DFT results

Co2ZrTi2 (I4/mmm, no. 139); GGA-PBEsol; volume 16 A^3/atom
MgLi2 (Fd-3m); GGA-PBEsol; N(E) within ~0.2 eV of EF 0.532 states/eV per atom
mercury sulfide (P6_3mc, no. 186); PBEsol+D3; volume 25 A^3/atom [experimental value: HgS (F-43m): volume = 25.05 Å³/atom (diffraction)]
Pd2GeSi (Pmc21); PET-OMat-S (machine-learned potential); E_f -0.5 eV per atom
LiAgSe (P2_1, no. 4), biaxially strained by +1% in the (001) plane; GGA-PBEsol; maximum first-shell Li–neighbour separation r_max 3.428 Å; strain perpendicular to the (001) plane -0.999 %
AuHgPbP2 (Cm, no. 8), uniaxial strain ∥ [001]: -3.6%; GGA-PBE; theoretical band gap Eg 0.0 eV
Co3Pd4Ni3 (Cm, no. 8), uniaxial strain ∥ [100]: -1.6%; GGA-PBEsol; a 15.56 Å; unit cell dimension b 2.630 Å; unit-cell edge length c 6.157 Å; density ρ 10.57 g/cc; ⟨dNN⟩ 2.481 Å; shortest Ni–neighbor distance in the first coordination shell 2.406 Å
TiMoS2Se2 (P3m1, no. 156); GFN1-xTB (tight binding) (remark: doubtful: it relaxed to a cell whose proportions differ from the given one's by over 8%); theoretical band gap Eg 0.1 eV